First-principles data

Ca2TeCl2 (#164) was studied in HSE06, where its calculated minimum direct energy gap equals 4.10 eV. Within r2SCAN, Ba3OTe2 (#129) is found to have a compression modulus of 36 GPa. The (11-21) surface plane of Cd2Ti3O8 (#186) was studied in r2SCAN, where its surface formation energy equals 1.0 J m-2. Within r2SCAN+rVV10, PdGeTe4 (#10) is found to have a width of the spectral range with hyperbolic behavior of 0.00 eV, a chroma C* of 3, a lightness index L* of 92.2, a red–green coordinate a* of -1, a CIELAB yellow-blue coordinate b* of 3 and a minimum plasma energy over polarizations of 5.31 eV. Within r2SCAN+rVV10, the (001) surface plane of ordered Mg0.2Cd0.8Te (#119) is found to have a surface formation energy of 0.5 J m-2. Sr2AuSb (Fm-3m) was studied in r2SCAN+rVV10, where its crystal density equals 6.81 g/cc, its energy relative to competing phases equals 14 meV atom⁻¹ and its cohesive energy (E_coh) equals 3.66 eV per atom. Within r2SCAN, α-NaAlO2 (R-3m) is found to have a shear modulus of 107 GPa and a Young modulus of 260 GPa. Within HSE06, CdGeO3 (C2/c) is found to have a mean atomic volume of 13 Å^3/atom. As measured, it has a volume of 13.41 Å³/atom (diffraction). Within Boltzmann equation in the hybrid HSE06, SrCrReO6 (#149) (temperature: 300) (remark: without scattering by spins) is found to have a direction-averaged lattice thermal conductivity κ_lat at 300 K from the HSE06 phonon BTE of 4.62 W/m-K, a lowest directional lattice thermal conductivity at 300 K from the Boltzmann transport equation with HSE06 of 3.23 W/m-K and a κL anisotropy (max/min) at 300 K from the HSE06 phonon BTE of 1.64. Within PBEsol against the same mixture relaxed again, Zr2CuSb3 (#115) (compare: mixture) is found to have a PBEsol energy relative to the mixture of competing phases of 69 meV atom⁻¹. Within HSE06+D3, ordered HgGeAs0.5P1.5 (#5) is found to have a calculated band gap of 0.8 eV. The (001) surface plane of Hf4ZrC4 (#87) was studied in r2SCAN, where its surface formation energy equals 1.9 J m-2. LiZr3Te6 (#162) was studied in r2SCAN+rVV10, where its compression modulus equals 33 GPa. Within r2SCAN+rVV10, the (10-17) surface plane of RbBiS2 (#166) is found to have a surface formation energy of 0.4 J m-2. Within r2SCAN with independent particles and r2SCAN0's gap, at long wavelengths, orthorhombic barium lead oxide (gap: own, wavelength: 589, thickness: 500) is found to have a long-wavelength refractive index (IPA) of 2.342 and a static birefringence Δn (IPA) of 0.035. MoNi8 (I4/mmm) was studied in r2SCAN+rVV10, for the best-conducting or the mean polarisation (remark: above a zero of ε1 at 11.00 eV that is too damped to count), where its lowest plasmon energy for the most conductive or the average polarisation equals 12.69 eV. Mg3SeS2 (#15) (temperature: 900, bands: hse06, carriers: holes, doping: 19) was studied in strained cells' levels (r2SCAN, without spin-orbit coupling), where its DP constant for holes equals 2.9 eV. CaB2C6 (#42) was studied in r2SCAN, where its max. principal κL (300 K, BTE, r2SCAN) equals 83.69 W/m-K. Within r2SCAN, the (31-3) surface plane of Ag5Au5Zn2 (#12) is found to have a surface formation energy of 0.9 J m-2. HfZrN2 (P4/mmm) was studied in linear response in r2SCAN, where its EPC constant λ calculated with r2SCAN equals 0.89. LiPmTe2 (#166) was studied in HSE06, where its crystal density equals 5.65 g/cc and its energy relative to competing phases equals -8 meV atom⁻¹. Within r2SCAN, orthorhombic Ru2Sn3 is found to have a mean atomic volume of 19 Å^3/atom. In experiments on Ru2Sn3 (P-4c2), the volume is 18.88 Å³/atom (diffraction). Within r2SCAN+D4, Nb3Se4 (#176) is found to have a crystal density of 6.48 g/cc, an energy relative to competing phases of -41 meV atom⁻¹ and an electronic DOS g(EF) of 0.45 per eV per atom. Within r2SCAN, magnesium monoxide (MgO) (#221) is found to have a ΔHf of -2.2 eV per atom. In the lab, MgO (NaCl type, Fm-3m) shows a formation enthalpy of -601.7 kJ/mol (298 K). B2 nickel monosilicide was studied in r2SCAN, where its crystal density equals 6.57 g/cc, its energy relative to competing phases equals 240 meV atom⁻¹, its cohesive energy (E_coh) equals 4.88 eV per atom and its electronic DOS g(EF) equals 0.21 per eV per atom. In experiments on NiSi (B31 (MnP type), Pnma), the density is 5.86 g/cm³. Fe7Al12 (#2) was studied in r2SCAN, where its total magnetic moment per atom equals 0.0 μB/atom. Within Boltzmann equation in r2SCAN, with Ta's mass set to 32, wolframite-type ScTaO4 (P2/c) (temperature: 300, mass of: Ta, mass: 32.0) is found to have an orientation-averaged phonon thermal conductivity at 300 K from the Boltzmann transport equation using r²SCAN and a modified mass for one element of 11.31 W/m-K, a maximum directional κL at 300 K from the r2SCAN phonon Boltzmann transport equation with one element's mass modified of 13.73 W/m-K, a smallest principal component of the lattice thermal conductivity tensor at 300 K from the Boltzmann transport equation with r²SCAN and a modified mass for one element of 8.72 W/m-K, a ratio of κph along the most conductive direction to that along the least conductive at 300 K with one element assigned a different mass (Boltzmann transport, r²SCAN meta-GGA) of 1.58, a direction-averaged κL at 300 K without isotope scattering (r2SCAN phonon BTE, modified atomic mass for one element) of 11.32 W/m-K and an average frequency-normalised phonon broadening at 300 K from Boltzmann transport in r2SCAN with a modified mass for one element of 1.39 %. Within HSE06, Cu2BeSiTe4 (#121) is found to have a calculated minimum direct energy gap of 1.05 eV. Within HSE06, BiGaO3 (Pcca) (temperature: 300) is found to have a lattice thermal conductivity along the c axis at 300 K (BTE, HSE06) of 1.68 W/m-K. LaBi (Fm-3m) (no spin) was studied in r2SCAN, where its ΔHf equals -1.3 eV per atom. As measured, LaBi (NaCl type, Fm-3m) has a formation enthalpy of -53 kcal/mol. Within r2SCAN, the (001) surface plane of Hf8ON2 (#12) is found to have a surface formation energy of 1.8 J m-2. Within HSE06+D3, InSbSe (#62) (remark: relaxed again to a volume 9% smaller than its try's, with a line 72% as strong at 153 cm⁻¹) is found to have a dominant Raman peak frequency from the HSE06 hybrid functional of 185 cm^-1.